[DFT (PBEsol)] MgZn3S4 (Cm): density = 3.609 g/cm³, mean distance to the nearest neighbour = 2.334 Å, lattice constant a = 14.22 Å, lattice constant b = 3.836 Å, lattice constant c = 6.654 Å, β of the conventional cell = 117.8 °
[r2SCAN meta-GGA] Cd4SnSiO8 (F-43m): density = 6.651 g/cm³, mean distance to the nearest neighbour = 1.944 Å, lattice constant a = 8.977 Å, mean distance from the Cd site to its 6 nearest neighbours = 2.324 Å
[DFT (PBE)] NiIr (Imma): density = 16.15 g/cm³, mean distance to the nearest neighbour = 2.600 Å, lattice constant a = 5.292 Å, lattice constant b = 7.498 Å, lattice constant c = 5.200 Å
[DFT (PBEsol)] CoPt2Cu (R-3m): density = 16.09 g/cm³, mean distance to the nearest neighbour = 2.613 Å, lattice constant a = 2.685 Å, lattice constant c = 25.42 Å, mean distance from the Cu site to its 12 nearest neighbours = 2.667 Å
[DFT-LDA] Na2MgZn (P63/mmc): density = 2.390 g/cm³, mean distance to the nearest neighbour = 2.917 Å, lattice constant a = 4.839 Å, lattice constant c = 9.296 Å, mean distance from the Zn site to its 11 nearest neighbours = 3.073 Å
[DFT (PBEsol)] CuZn3O4 (P3m1): density = 5.754 g/cm³, mean distance to the nearest neighbour = 1.955 Å, lattice constant a = 3.215 Å, lattice constant c = 10.44 Å, mean distance from the Cu site to its 4 nearest neighbours = 1.959 Å
[DFT (PBEsol)] wurtzite GaP (P63mc): density = 4.167 g/cm³, mean distance to the nearest neighbour = 2.351 Å, lattice constant a = 3.831 Å, lattice constant c = 6.315 Å, shortest distance from Ga to another atom = 2.351 Å; vs expt.: GaP (F-43m): density 4.1297 g/cm³ (single crystal, 300 K); GaP (P63mc): a = 3.842, c = 6.335 Å (nanostructure, synchrotron X-ray diffraction)
[r2SCAN meta-GGA] Hf2VNiSi4 (Pm): density = 7.794 g/cm³, mean distance to the nearest neighbour = 2.432 Å, lattice constant a = 4.860 Å, lattice constant b = 3.704 Å, lattice constant c = 6.919 Å, β of the conventional cell = 97.98 °